At the BLYP level, dinickel germanide (Ni2Ge) in #194 (+2% biaxial strain in the (0001) plane, other dimensions held) shows a DOS within ~0.2 eV of E_F of 0.711 states/eV per atom, an E_strained − E_unstrained of 10.84 meV/atom and a mean biaxial stress (tension positive) of 6.517 GPa.
At the DFT-PBE level, FeGeSi in #46 (+5.4% shear strain between [001] and [100]) shows a DOS within ~0.2 eV of E_F of 0.438 states/eV per atom, a spin polarisation of the electronic states near the Fermi level of -25.81 %, a largest local magnetic moment (spin contribution) of 1.138 μ_B, an E_strained − E_unstrained of 8.434 meV/atom and a τ_shear of 3.757 GPa.
At the WC level, BiO3Ru in #161 shows a DOS within ~0.2 eV of E_F of 0.622 states/eV per atom.
At the SCAN level, HgPt3 in #221 (+1.6% biaxial strain in the (111) plane, other dimensions held) shows a DOS within ~0.2 eV of E_F of 0.998 states/eV per atom, an average Fermi velocity of 3.896 10⁵ m/s, an E_strained − E_unstrained of 10.92 meV/atom and a mean biaxial stress (tension positive) of 6.790 GPa.
At the LAK level, AgAu3 in #59 shows a DOS within ~0.2 eV of E_F of 0.293 states/eV per atom.
According to DFT (LDA), PtSi2Ti in #47 has a DOS within ~0.2 eV of E_F of 0.546 states/eV per atom and an average Fermi velocity of 4.437 10⁵ m/s.
At the DFT (LDA) level, AgAuInPd in #216 (+0.75% biaxial strain in the (111) plane) shows a DOS within ~0.2 eV of E_F of 0.317 states/eV per atom, an average Fermi velocity of 11.65 10⁵ m/s, an E_strained − E_unstrained of 1.652 meV/atom and a mean biaxial stress (tension positive) of 2.086 GPa.
According to DFT-PBEsol, C2Hf2N3Ti3 in #44 (+2% biaxial strain in the (001) plane, other dimensions held) has a DOS within ~0.2 eV of E_F of 0.351 states/eV per atom.
At the PBE+D3(BJ) level, AlAs2In3N2 in #6 (-2.25% uniaxial strain along [100]) shows a DOS within ~0.2 eV of E_F of 0.138 states/eV per atom, an E_strained − E_unstrained of 1.129 meV/atom and a uniaxial stress (tension positive) of -0.781 GPa.
According to DFT (LDA), GeSiCSn in Cm (-3% biaxial strain in the (001) plane) has a DOS within ~0.2 eV of E_F of 0.075 states/eV per atom, an E_strained − E_unstrained of 19.59 meV/atom and a mean biaxial stress (tension positive) of -5.882 GPa.
At the DFT-PBEsol level, AlCe2O6Ti in #123 shows a DOS within ~0.2 eV of E_F of 1.343 states/eV per atom, a spin polarisation of the electronic states near the Fermi level of 97.59 % and a largest local magnetic moment (spin contribution) of 1.120 μ_B.
According to DFT-PBEsol, Ag3Cu2NiSn2 in #38 has a DOS within ~0.2 eV of E_F of 0.411 states/eV per atom.
At the DFT-PBE level, N2TiW in #187 (+2% biaxial strain in the (0001) plane, other dimensions held) (remark: doubtful: the average over energy may be far from the value at the Fermi level itself, and can even change the other way) shows a DOS within ~0.2 eV of E_F of 0.441 states/eV per atom.
At the DFT-PBEsol level, Al5NiPt4 in #156 shows a DOS within ~0.2 eV of E_F of 0.407 states/eV per atom.
According to DFT-PBE, MnMo in #166 (remark: not the ground state) has a DOS within ~0.2 eV of E_F of 1.225 states/eV per atom, an average Fermi velocity of 3.926 10⁵ m/s, a spin polarisation of the electronic states near the Fermi level of 5.08 % and a largest local magnetic moment (spin contribution) of 1.852 μ_B.
According to WC, a 2D form of MoReS4 (+1% biaxial strain in its plane) has a DOS within ~0.2 eV of E_F of 0.550 states/eV per atom.
At the DFT-PBE level, HfN4Nb2Ti in #10 (+1% uniaxial strain along [001]) shows a DOS within ~0.2 eV of E_F of 0.397 states/eV per atom.
At the LAK level, FeNi3 in #166 shows a DOS within ~0.2 eV of E_F of 0.786 states/eV per atom, an average Fermi velocity of 3.993 10⁵ m/s, a spin polarisation of the electronic states near the Fermi level of -68.94 % and a largest local magnetic moment (spin contribution) of 2.865 μ_B. When FeNi3 (Pm-3m) is measured, the ordered moment is 3 μB (for Fe, ordered alloy, approximate value, neutron scattering).
According to PW91, AuGa3 in #194 (remark: doubtful) has a DOS within ~0.2 eV of E_F of 0.336 states/eV per atom.
According to DFT-PBEsol, rock-salt zinc telluride has a DOS within ~0.2 eV of E_F of 0.488 states/eV per atom, an average Fermi velocity of 6.764 10⁵ m/s, a VRH shear modulus G of 25.99 GPa, an aggregate Young's modulus Y (VRH) of 68.77 GPa, an elastic stiffness constant C11 of 118.5 GPa and an elastic stiffness constant C12 of 37.93 GPa. In the lab, ZnTe (F-43m) shows a shear modulus of 23.4 GPa and a Young's modulus of 60 GPa (polycrystal, 298 K).
According to DFT (LDA), BCRu in #187 has a DOS within ~0.2 eV of E_F of 0.992 states/eV per atom, an average Fermi velocity of 3.418 10⁵ m/s and a largest local magnetic moment (spin contribution) of 0.000 μ_B.
According to MS2, a 2D form of Bi2Br2HfZr has a DOS within ~0.2 eV of E_F of 0.496 states/eV per atom.
At the PBE+D3(BJ) level, Na2AgSn in P63/mmc (+1.5% uniaxial strain along [0001]) (remark: doubtful: the cell isn't fully relaxed) shows a DOS within ~0.2 eV of E_F of 0.535 states/eV per atom, an E_strained − E_unstrained of 1.028 meV/atom and a uniaxial stress (tension positive) of 0.456 GPa.
According to DFT (LDA), CGeSi2 in #8 (-1% biaxial strain in the (001) plane) has a DOS within ~0.2 eV of E_F of 0.372 states/eV per atom.